Computed values

Q: What does GGA-PBEsol give for rhombohedral TiCrC2 (space group R-3m, #166) (biaxially strained by -0.75% in the (11-20) plane)?
A: The density of states within about 0.2 eV of the Fermi level is 0.483 states/eV per atom, the mean Fermi velocity is 2.889 10⁵ m/s, the energy relative to the unstrained cell is 2.105 meV/atom and the mean in-plane stress, positive in tension is -4.946 GPa.

Q: What does GGA-PBE give for L12 MnPt3 (external pressure of 1.5 GPa) (remark: without LO-TO splitting)?
A: The highest zone-center phonon is 201 cm⁻¹.

Q: What does LDA give for orthorhombic indium(I) iodide (InI) (space group Cmcm, #63)?
A: The calculated smallest direct gap is 0.944 eV.

Measurements on unstrained KCoF3 (P4/mmm) find an ordered moment of 3.33 μB (powder, for Co, neutron diffraction).
Task: estimate the AM05 result for KCoF3 (space group P4/mmm) (-3% uniaxial strain along [100], other dimensions held).
Answer: density of states within about 0.4 eV of the Fermi level 0.686 states/eV per atom, largest spin moment on one atom 2.613 μB, energy relative to the unstrained cell 4.518 meV/atom and uniaxial stress, positive in tension -4.599 GPa

Task: estimate the WC result for Ti2S2Te (space group I41md) (on the lattice of Ga2S2Te).
Answer: calculated band gap 0.00 eV

Q: What does r²SCAN give for tetragonal HfCrFe2 (space group P4/mmm, #123)?
A: The lowest optical phonon at the zone centre (negative if imaginary) is 109.1 cm⁻¹.

Q: What does PBE+U give for cubic Sr2GdSbO6 (space group Fm-3m, #225)?
A: The largest spin moment on one atom is 6.830 μB.

Task: estimate the LDA result for monoclinic Hf3ZrO8 (space group C2/m, #12) (biaxially strained by -3% in the (001) plane).
Answer: calculated smallest direct gap 3.804 eV

Task: estimate the LAK result for orthorhombic TiWO5 (space group Pmn21, #31) (remark: doubtful: it includes the strain energy of another functional's geometry).
Answer: formation energy -2.71 eV per atom

Q: What does PBE+D3(BJ) give for HfSSe (space group P3m1) (-1.5% uniaxial strain along [1-100])?
A: The volume is 22.6 Å³ per atom.

In experiments on SiO2 (amorphous), the electron mass is 0.5 m_e (film, tunnelling effective mass, thermally grown thin oxide, Fowler-Nordheim tunnelling).
Q: What does GGA-PBEsol give for beta-quartz silica?
A: The electron effective mass is 0.52 electron masses.

In the lab, Y (P63/mmc) shows a volume of 33.18 Å³/atom (diffraction).
Q: What does GGA-PBEsol give for hcp Y (space group P63/mmc)?
A: The volume is 31.3 Å³ per atom.

Task: estimate the GGA-PBEsol result for orthorhombic HfSnO4 (space group Pmmn, #59) (external pressure of 8 GPa).
Answer: lattice constant a 3.545 Å, lattice constant b 3.504 Å, lattice constant c 10.34 Å, density 9.343 g/cm³, mean distance to the nearest neighbour 2.032 Å and mean distance from the Sn site to its 4 nearest neighbours 2.038 Å

Q: What does MACE-MPA-0 (machine-learned potential) give for monoclinic hafnium titanate (HfTiO4) (space group P2/c, #13) (uniaxially strained by -1% along [001])?
A: The volume is 11.2 Å³ per atom.

Task: estimate the rVV10 result for rhombohedral GST124 (GeSb2Te4) (space group R3m, #160).
Answer: volume 32.8 Å³ per atom

Task: estimate the LDA result for GeZrS3O (space group Amm2).
Answer: density of states within about 0.2 eV of the Fermi level 0.263 states/eV per atom

In the lab, MgS (Fm-3m) shows a volume of 17.61 Å³/atom (diffraction).
Q: What does LDA give for rock-salt magnesium sulfide (space group Fm-3m, #225)?
A: The volume is 17.2 Å³ per atom.

Task: estimate the PET-OMat-S+D3(BJ) (machine-learned potential) result for monoclinic Cd3HgSe4 (space group Pm, #6).
Answer: volume 28.9 Å³ per atom

Q: What does vdW-DF-cx give for t-zirconia (biaxially strained by +1% in the (001) plane)?
A: The energy relative to the unstrained cell is 3.813 meV/atom and the mean in-plane stress, positive in tension is 5.360 GPa.

Q: What does GGA-PBEsol give for orthorhombic Hf2TiC3 (space group Immm, #71) (in the Hf2ZrC3 lattice)?
A: The mean distance to the nearest neighbour is 2.295 Å and the mean distance from the Ti site to its 6 nearest neighbours is 2.292 Å.

Task: estimate the PET-OMat-S (machine-learned potential) result for Mg3Zn2Cd3Te8 (space group Pm).
Answer: lowest optical phonon at the zone centre (negative if imaginary) 24.18 cm⁻¹

Q: What does LDA give for tetragonal Hg4SSeTe2 (space group P-42m, #111)?
A: The formation energy is -0.17 eV per atom.

Task: estimate the MACE-MPA-0 (machine-learned potential) result for GaAlPAs (space group Pmm2) (+0.5% biaxial strain in the (001) plane).
Answer: energy relative to the unstrained cell 0.374 meV/atom and mean in-plane stress, positive in tension 0.539 GPa

Task: estimate the PET-OMAD-S (machine-learned potential) result for orthorhombic TiTaNb2 (space group Pmmm, #47).
Answer: volume 17.2 Å³ per atom